At the r2SCAN level, zinc-blende HgTe shows a volume of 35.6 Å³/atom. Experiment gives HgTe (F-43m) a volume of 33.85 Å³/atom (diffraction).
According to TPSS, Si4TiZr (C2/m) (+1% biaxial strain in the (010) plane, other dimensions held) has a density of states within about 0.4 eV of the Fermi level of 0.315 states/eV per atom.
At the PBE level, HfNbO4 (I4_1/amd) shows a calculated band gap of 0.00 eV.
At the PBE level, CuK2Sb (Cmcm) shows a hole mass (harmonic mean over directions) of 1.305 m_e.
At the MACE-MPA-0+D3(BJ) (machine-learned potential) level, CdS (P63mc) (on the lattice of CdSe) shows a shear modulus (Hill average) of 16.40 GPa, a Young's modulus (Hill average) of 41.17 GPa, an elastic constant C11 of 50.26 GPa, an elastic constant C12 of 19.64 GPa, an elastic constant C13 of 12.65 GPa and an elastic constant C33 of 61.85 GPa. Experimentally, unstrained CdS (P63mc) has a C12 of 54 GPa. Experimentally, unstrained CdS (hexagonal, P63mc) has a shear modulus of 15 GPa (polycrystal, 293 K), a Young's modulus of 42 GPa (polycrystal, 293 K), a C11 of 87 GPa (single crystal, 298 K), a C13 of 46.2 GPa (single crystal) and a C33 of 93.6 GPa (single crystal, constant electric field).
At the vdW-DF-cx level, Fe2O14P4Sr (P-1) (+3% biaxial strain in the (001) plane) (remark: not the ground state) shows a net moment of 0.48 μB/atom.
According to GFN1-xTB (tight binding), GeSi7 (Amm2) (at 6 GPa) has a volume of 21.0 Å³/atom.
At the SevenNet-0 (machine-learned potential) level, CrN3Ti2 (P-3m1) (+4.5% uniaxial strain along [0001], other dimensions held) shows an energy relative to the unstrained cell of 15.21 meV/atom and a uniaxial stress, positive in tension of 10.78 GPa.
At the LDA level, Hg6PBi (P-6m2) shows a density of states within about 0.2 eV of the Fermi level of 0.490 states/eV per atom.
At the WC level, an ultrathin sheet of PdTe2 shows an ionization energy of 5.19 eV.
According to MACE-MPA-0 (machine-learned potential), O3S3Ti2Y2 (P-4m2) (remark: without LO-TO splitting) has a top optical phonon of 524 cm-1.
According to SevenNet-l3i5 (machine-learned potential), BrClO6Rb2 (Cm) has a shear modulus (Hill average) of 8.01 GPa and a Young's modulus (Hill average) of 20.36 GPa.
At the PET-OMat-S (machine-learned potential) level, GaAlP2 (P3m1) shows a volume of 20.9 Å³/atom.
At the PBE+D3(BJ) level, VPtS4 (P2/m) (on the lattice of VPtSe4) shows a mean distance to the nearest neighbour of 2.421 Å and a mean distance from the S site to its 3 nearest neighbours of 2.425 Å.
According to PBE, K6Se4Zn (P6_3mc) (at 1 GPa) has a mean electron mass of 0.29 m_e.
According to PBE, AlGa6P7 (R3m) (+2% uniaxial strain along [11-20]) has a volume of 21.1 Å³/atom.